## Al2PAs (R3m)
revPBE+D3(BJ) results
calculated energy band gap: 1.34 eV

## stishovite (SiO$_2$), +3% [110] uniaxial strain
PBE0@PBE results
calculated energy band gap: 7.95 eV
measured: unstrained SiO2 (P42/mnm): optical gap 8.75 eV (single crystal, 290 K, optical absorption threshold)

## AuCu$_3$O$_8$ (Amm2)
PBE+D3(BJ) results
calculated energy band gap: 0.00 eV

## Hg$_2$SbI (P3m1), at the lattice parameters of Hg$_2$AsI
DFT (r2SCAN) results
calculated energy band gap: 0.00 eV

## Hf$_4$ZrSe$_{10}$ (P$\bar{3}$m1)
r2SCAN+D3(BJ) results
calculated energy band gap: 0.69 eV

## In$_2$GaP$_3$ (P3m1), uniaxial [0001] strain of +1.5%, laterally clamped
HSE06@PBE results
calculated energy band gap: 1.23 eV

## HfZrCl$_8$ (P2)
HSE06@PBE results
calculated energy band gap: 5.24 eV

## Ti$_3$CuAl$_2$ (P2/m), +2.25% shear, axes [001] and [010]
DFT-LDA results
calculated energy band gap: 0.00 eV

## In$_2$GaAlAs$_4$ (P$\bar{4}$2m), at the lattice parameters of In$_2$GaAlSb$_4$
B3LYP results
remark: doubtful: the run may have ended in a false, metastable or unconverged electronic or spin state
calculated energy band gap: 0.64 eV

## MnCoBi (Pnma)
DFT (PBEsol) results
calculated energy band gap: 0.00 eV

## rutile VO$_2$, FM ordering
rSCAN results
calculated energy band gap: 0.00 eV
measured: VO2 (phase not stated): band gap 0.6 eV (approximate value)

## Mg$_2$SO (P4/mmm), biaxial ε$_∥$ = +1%, (001) plane
HSE06@PBE results
calculated energy band gap: 4.55 eV

## GeSi5C6 (P3m1), at 2 GPa
PBE+D3(BJ) results
calculated energy band gap: 1.76 eV

## GeSi$_2$O$_6$ (C222), biaxial ε$_∥$ = +0.8%, (001) plane
HSE06@PBE results
calculated energy band gap: 6.58 eV

## ZrNb$_2$CN$_2$ (I4/mmm), biaxial ε$_∥$ = +3%, (110) plane
DFT (PBE) results
calculated energy band gap: 0.00 eV

## Ga$_2$BAs$_3$ (P3m1)
hybrid DFT (HSE06) results
calculated energy band gap: 0.58 eV

## TaW$_6$Mo (P2/m), biaxial ε$_∥$ = -1%, (001) plane
DFT (PBE) results
calculated energy band gap: 0.00 eV

## CdI$_2$, atomically thin sheet
hybrid DFT (HSE06) results
calculated energy band gap: 3.52 eV

## CaBaZr2O6 (Amm2)
DFT (PBE) results
calculated energy band gap: 3.41 eV

## HfS$_2$, atomically thin sheet, strained +3% along both in-plane axes
HSE06@PBE results
calculated energy band gap: 2.64 eV

## WMoTe4 (P-6m2), -1% biaxial strain in the (0001) plane
HSE06@PBE results
calculated energy band gap: 1.08 eV

## Nb$_6$WC$_2$N$_5$ (P3m1), biaxial ε$_∥$ = +1.5%, (0001) plane
LAK results
calculated energy band gap: 0.00 eV

## hexagonal WSi2 (P6222), -4.5% biaxial strain in the (0001) plane
DFT (r2SCAN) results
calculated energy band gap: 0.54 eV
measured: WSi2 (hexagonal, P6222): band gap 0.4 eV (film, thermal gap from intrinsic region above 800 K, metastable phase, sheet resistivity vs temperature)

## wurtzite GaP (P6$_3$mc), +1.6% biaxial strain parallel to (10$\bar{1}$0), zero out-of-plane strain
GLLB-SC results
calculated energy band gap: 2.06 eV
measured: GaP (wurtzite, P63mc): band gap 2.13 eV (nanostructure, 4 K)